W6PtCu (Pm-3, cubic) by PET-OMat-S (machine-learned potential) => lowest optical phonon frequency at Γ (imaginary shown as negative) 69.83 cm^-1
PtPdTe2S2 (Pm, monoclinic), -1.6% biaxial strain parallel to (001) by r²SCAN+D3(BJ) => a-axis lattice constant 4.776 Å, b lattice parameter 3.754 Å, unit cell dimension c 7.020 Å, ρ 8.196 g/cm^3, ⟨dNN⟩ 2.492 Å, shortest bond length from S to its first coordination sphere 2.424 Å
MoSSe (P-6m2, hexagonal), [11-20], [1-100] shear strain component = +4.5% by GW (G₀W₀@PBE) => theoretical bandgap 1.1 eV [experiment: MoSSe (P3m1): band gap = 1.96 eV (film, 1 layer, 13 K, scanning tunnelling spectroscopy)]
BaSrHf2Pd4Bi4 (R3m, rhombohedral) by PBE (remark: doubtful: it includes the strain energy of another functional's geometry) => formation enthalpy -0.6 eV/atom